Formula, Symmetry, System, measured, Functional, Remark, Result
HfO₂ (hafnium(IV) oxide), C2/m, -, HfO2 (P21/c): volume = 11.53 Å³/atom (diffraction), PET-OMAD-S (machine-learned potential), -, atomic volume 14.3 A^3/atom
ZnCdMg₂O₄, P3m1, P3m1 atomic arrangement with 30% mixed pairs, -, SevenNet-0 (machine-learned potential), -, atomic volume 13.4 A^3/atom
AlW₃, Pm3̄n, -, -, DFT-r2SCAN, without LO-TO splitting, maximum zone-center phonon frequency (no LO-TO splitting) 356 cm⁻¹
WCs₄TeO₆, P3, strained +6.75% in shear between [11̄00] and [112̄0], -, DFT (LDA), -, E(ε) − E(0) 3.604 meV atom⁻¹; shearing stress 0.689 GPa